{"compound": "Sn2Te5", "space_group": "C2/m", "method": "r²SCAN+SOC", "calculated direct band gap [eV]": 0.823}
{"compound": "Al2Mg2S2Se3", "space_group": "P-3m1", "system": "uniaxially strained by -4.5% along [1-100]", "method": "HSE06+D3", "calculated direct band gap [eV]": 2.378, "elastic strain energy [meV atom⁻¹]": 13.41, "σ (uniaxial, tension positive) [GPa]": -4.236}
{"compound": "CdHgO4Zn2", "space_group": "R3m", "method": "HSE06", "calculated direct band gap [eV]": 0.483, "hole effective mass mh* harmonically averaged over directions [m_0]": 0.531}
{"compound": "rhombohedral As2Te3", "system": "-4.5% [0001] uniaxial strain, lateral dimensions fixed", "method": "HISS", "calculated direct band gap [eV]": 0.372, "expt.": "unstrained As2Te3 (C2/m): band gap 1.0 eV (298 K)"}
{"compound": "As2Co", "space_group": "P2_1/c", "system": "uniaxially strained by +1% along [010]", "method": "HSE06", "calculated direct band gap [eV]": 0.381, "expt.": "unstrained As2Co (P21/c): band gap 0.35 eV (thermal gap, approximate)"}
{"compound": "RbLaSe2", "space_group": "R-3m", "method": "r²SCANh", "calculated direct band gap [eV]": 3.493}
{"compound": "MgCd2Zn2S5", "space_group": "Imm2", "system": "+1% biaxial strain in the (001) plane, other dimensions held", "method": "HSEsol", "calculated direct band gap [eV]": 2.663, "elastic strain energy [meV atom⁻¹]": 2.012, "mean in-plane stress σ∥ (positive = tensile) [GPa]": 1.432}
{"compound": "C6GeSi5", "space_group": "P-4m2", "system": "keeping the SnSi5C6 lattice", "method": "r2SCAN", "calculated direct band gap [eV]": 1.773}
{"compound": "FGeNSnSr6", "space_group": "F-43m", "method": "GW (G₀W₀@r²SCAN)", "calculated direct band gap [eV]": 0.439}
{"compound": "CSY2", "space_group": "R3m", "system": "under biaxial strain of -0.75% in the (11-20) plane", "method": "WC", "calculated direct band gap [eV]": 0.257}
{"compound": "F6MgSn", "space_group": "Fm-3m", "method": "HSE06", "calculated direct band gap [eV]": 7.499}
{"compound": "O8PbSiSn2", "space_group": "Cmm2", "system": "keeping the Sn2GeSiO8 lattice", "method": "r2SCAN", "calculated direct band gap [eV]": 2.207}
{"compound": "Ge2O6Zr", "space_group": "P-31m", "system": "+4.5% shear deformation between [11-20] and [0001]", "method": "HSE06", "calculated direct band gap [eV]": 5.369}
{"compound": "Mg5S2Te3", "space_group": "I-4m2", "system": "+3.6% shear strain between [110] and [001]", "method": "HSE12", "calculated direct band gap [eV]": 3.381}
{"compound": "GeMg2O4", "space_group": "Fd-3m", "method": "GLLB-SC", "calculated direct band gap [eV]": 6.237, "expt.": "GeMg2O4 (spinel, Fd-3m): optical gap 5.1 eV (film, spectroscopic ellipsometry)"}
{"compound": "rutile GeO2", "system": "+4.5% shear deformation between [001] and [110]", "method": "r2SCAN", "remark": "doubtful: two programs disagree under PBEsol", "calculated direct band gap [eV]": 2.497, "expt.": "unstrained GeO2 (rutile, P42/mnm): band gap 4.68 eV (10 K, optical absorption)"}
{"compound": "AlBN2", "space_group": "P-4m2", "method": "DD-RSH-CAM", "calculated direct band gap [eV]": 5.325}
{"compound": "Sr2AlNbO6", "space_group": "Fm-3m", "method": "MS2", "calculated direct band gap [eV]": 3.439}
{"compound": "Ba3Ca4O7", "space_group": "Immm", "method": "optB88-vdW", "calculated direct band gap [eV]": 2.292}
{"compound": "Cs3Li3P2", "space_group": "R-3m", "method": "r2SCAN", "calculated direct band gap [eV]": 2.062}
{"compound": "Al3As6BiGa2", "space_group": "P3m1", "system": "keeping the InGa2Al3As6 lattice", "method": "HSE06", "calculated direct band gap [eV]": 1.065}
{"compound": "NaAlPH", "space_group": "P63mc", "system": "at 7.5 GPa", "method": "AM05", "calculated direct band gap [eV]": 2.936}
{"compound": "Mg2ZnO3", "space_group": "Cc", "system": "+2.4% biaxial strain in the (001) plane", "method": "HSE06", "calculated direct band gap [eV]": 3.899}
{"compound": "Al4As4GaP", "space_group": "R3m", "method": "HSE06", "calculated direct band gap [eV]": 2.362}
{"compound": "CdCl6CsTl", "space_group": "P312", "method": "HSE06", "calculated direct band gap [eV]": 3.780}
{"compound": "RhScZn4", "space_group": "F-43m", "system": "uniaxially strained by -1.2% along [001]", "method": "PBEsol", "calculated direct band gap [eV]": 0.594}
{"compound": "Li2MgN2Zn", "space_group": "R3m", "system": "+3% shear deformation between [11-20] and [1-100]", "method": "PBEsol+U", "calculated direct band gap [eV]": 1.455}
{"compound": "BiAsSe3", "space_group": "R3m", "system": "at 3 GPa", "method": "r2SCAN", "calculated direct band gap [eV]": 0.381}
{"compound": "As2LuO8Sc", "space_group": "I-4m2", "system": "+1.5% shear deformation between [001] and [100]", "method": "HSE06", "calculated direct band gap [eV]": 5.950}
{"compound": "AlBa2O5Y", "space_group": "Imma", "method": "LAK", "calculated direct band gap [eV]": 3.506}
{"compound": "fluorite-type Cl2Sr", "method": "HSE03", "calculated direct band gap [eV]": 6.568, "expt.": "band gap 7.5 eV (Cl K and L2)"}
{"compound": "SrLa2O2F4", "space_group": "I4/mmm", "method": "HSE06", "calculated direct band gap [eV]": 4.563}